Calculated properties

At the DFT-HSE06 level, strontium stannate (R-3c) shows a density of 6.398 g/cm³, a mean distance to the nearest neighbour of 2.144 Å, a lattice constant a of 5.738 Å, a lattice constant c of 13.89 Å and a mean distance from the Sn site to its 6 nearest neighbours of 2.051 Å. Measurements on SrSnO3 (orthorhombic, Pnma) find a density of 6.56 g/cm³ (powder, X-ray density). At the DFT-HSE06 level, ZnAuSrSi2 (I-4m2) shows a calculated band gap of 0.0 eV. At the r2SCAN+D3(BJ) level, SnSiC (Imm2) shows a volume of 17 Å³/atom. According to DFT-HSE06, GaAu (Pnma) (remark: doubtful: it relaxed to a cell whose proportions differ from the given one's by over 8%; without LO-TO splitting) has a highest zone-center phonon frequency of 201 cm-1. According to HISS+SOC, HgLi2SiS2Se2 (Fmm2) has a calculated band gap of 2.8 eV. At the DFT-r2SCAN level, MoYRa2O6 (Fm-3m) (+1.5% biaxial strain in the (001) plane, other dimensions held) shows a density of states within about 0.2 eV of the Fermi level of 0.415 states/eV per atom, an energy relative to the unstrained cell of 7.374 meV/atom and a mean in-plane stress, positive in tension of 4.913 GPa. At the DFT-PBEsol level, NbMo (Fd-3m) shows a longitudinal speed of sound in a polycrystal of 5.931 km/s, a transverse speed of sound in a polycrystal of 2.856 km/s and an elastic Debye temperature of 377.5 K. When Nb0.5Mo0.5 (alloy, bcc, Im-3m) is measured, the Debye temperature is 380 K (calorimetric). According to DFT-PBEsol, AlCdSiN3 (P2_1) has a volume of 11 Å³/atom. According to WC, Sn4PtPd (P4/mmm) has a density of states within about 0.2 eV of the Fermi level of 0.379 states/eV per atom. According to PET-MAD-S 1.6 (machine-learned potential), AgCd2InSe4 (I-42m) has a volume of 28 Å³/atom. According to r2SCAN+rVV10, SnAu2Ba2SbGe4 (Amm2) has a volume of 25 Å³/atom. At the DFT-r2SCAN level, Ba2AlNbO6 (Fm-3m) (+3% uniaxial strain along [111], other dimensions held) shows a calculated band gap of 3.3 eV. According to DFT-r2SCAN, Al3Ti6C2N (Cm) (+2.4% biaxial strain in the (010) plane, other dimensions held) has a density of states within about 0.4 eV of the Fermi level of 0.441 states/eV per atom, an energy relative to the unstrained cell of 17.35 meV/atom and a mean in-plane stress, positive in tension of 8.014 GPa. According to SevenNet-l3i5 (machine-learned potential), Ga2ZnZr (P4/mmm) has a formation energy of -0.5 eV/atom. According to r2SCAN+rVV10, CoPtSe4 (P2/m) (+3% uniaxial strain along [010], other dimensions held) has a lowest optical phonon at the zone centre (negative if imaginary) of 112.0 cm⁻¹. At the DFT-HSE06 level, AlB3As2P2 (Fmm2) shows a highest zone-centre vibration of the computed cell of 721.4 cm⁻¹ and an energy of mixing from B2AsP and Al2AsP in the P-4m2 structure of 191.2 meV/atom. At the DFT-HSE06 level, Dy2CuAu (Fm-3m) shows a net magnetic moment of 2.5 μB/atom. According to PET-OMat-S (machine-learned potential), Al2InScN4 (R3m) has a lowest optical phonon at the zone centre (negative if imaginary) of 115.1 cm⁻¹. At the DFT-HSE06 level, SnLa2BaO6 (R3) (-1.5% uniaxial strain along [0001]) shows a calculated smallest direct gap of 5.099 eV. According to DFT-PBEsol, PbRh4La4Si3 (I4mm) has a bulk modulus of 71 GPa. According to DFT (LDA), Cu2Ga2Al (P-3m1) has a density of states within about 0.2 eV of the Fermi level of 0.350 states/eV per atom. According to DFT-HSE06, GaTi2C (R3m) has a density of states within about 0.2 eV of the Fermi level of 0.211 states/eV per atom and a mean Fermi velocity of 6.147 10⁵ m/s. At the TPSS level, ZrY3 (Pmm2) shows a calculated band gap of 0.0 eV. According to DFT (LDA), Na2RbFrOBr2 (I4mm) has an elastic constant C44 of 0.58 GPa, a highest zone-centre vibration of the computed cell of 310.6 cm⁻¹ and a Poisson's ratio (Hill average) of 0.356. At the DFT-r2SCAN level, NiCuAl (Amm2) shows a density of states within about 0.2 eV of the Fermi level of 0.349 states/eV per atom. At the r2SCAN+SOC level, Ga3Mg6Si2Ge (C2) (-2.4% biaxial strain in the (001) plane) shows a volume of 19 Å³/atom. At the TM level, Co3Fe2Mn (P4/mmm) (+2.4% biaxial strain in the (110) plane) shows a density of states within about 0.2 eV of the Fermi level of 0.255 states/eV per atom, a spin polarisation near the Fermi level of 46.34 % and a largest spin moment on one atom of 3.286 μB. According to DFT-r2SCAN, TaZr2SiC4 (P3m1) (+3% biaxial strain in the (11-20) plane) has a volume of 15 Å³/atom. At the RS-DDH level, Si2SeS3 (C2) shows a calculated band gap of 4.2 eV. According to DFT-HSE06, CuPS3 (P4_2/mnm) (+1.2% uniaxial strain along [001]) has a calculated smallest direct gap of 2.407 eV. As measured, unstrained CuPS3 (P42/mnm) has a band gap of 2.2 eV (298 K, UV-vis diffuse reflectance). According to DFT-PBEsol, Ga3Co2Mn (P4/mmm) (-2.4% biaxial strain in the (110) plane) has a net magnetic moment of 0.4 μB/atom. At the r2SCAN+SOC level, MoNbPd4 (Pmmm) shows a volume of 15 Å³/atom.